LDA run on silicon carbide in No. 24, at 20 GPa finished: mean atomic volume = 9.8 A^3/atom [experiment: SiC (27-layer polytype, R3m) at ambient pressure: volume = 10.34 Å³/atom (diffraction)]
r²SCAN+rVV10 run on tin sesquisulfide in No. 166 finished: frequency of the lowest Γ-point optical mode (negative values denote imaginary frequencies) = 45.55 cm-1
MS1 run on RbKLi2Se2 in No. 99, +3% biaxial strain in the (110) plane, other dimensions held finished: strain-induced change in total energy = 7.668 meV/atom, average in-plane normal stress (+ tensile, − compressive) = 1.492 GPa
HSE06 run on BaMoN2 in No. 129, on the lattice of BaSnN2 finished: calculated band gap = 0.00 eV
LDA run on V3Cr4W5 in No. 44 finished: density of states within about 0.4 eV of the Fermi energy = 0.588 states/eV per atom
PBEsol run on Ti2HfMoC4 in No. 10, on the lattice of Ti2WMoC4 finished: density of states within about 0.2 eV of the Fermi energy = 0.339 states/eV per atom
r2SCAN run on LiRuF6 in No. 148 finished: frequency of the lowest Γ-point optical mode (negative values denote imaginary frequencies) = 102.8 cm-1
r²SCAN+rVV10 run on PbSn in No. 53 finished: density of states within about 0.2 eV of the Fermi energy = 0.168 states/eV per atom
vdW-DF-cx run on CaIr2SiPb in No. 107 finished: mean atomic volume = 19.6 A^3/atom
r2SCAN run on Ga5P3AsSb in No. 160 (remark: doubtful: the gap is so narrow that the bands may be inverted) finished: hole effective mass (harmonic mean over directions) = 0.178 m_e
HSE06 run on Ag3NbSe3Te in No. 160 finished: calculated lowest direct bandgap = 2.459 eV
mBEEF run on Sr2Sn4SbAs3 in Cm finished: mean atomic volume = 29.1 A^3/atom
r2SCAN run on Pd2Ni2GeSi in No. 99 finished: mean atomic volume = 13.0 A^3/atom
MS1 run on SnSiO4 in P2221 finished: mean atomic volume = 18.2 A^3/atom
PBEsol run on Cd3Sn3Se2Te4 in No. 12 (remark: without LO-TO splitting) finished: highest optical phonon frequency at Γ = 135 cm-1
PBEsol+DMFT run on Y2VPt3 in No. 166 finished: maximum PM-phase persistent d-shell moment = 1.576 μ_B, largest unscreened (instantaneous) d-shell local moment = 2.372 μ_B, quasi-particle mass in units of the bare band mass = 1.870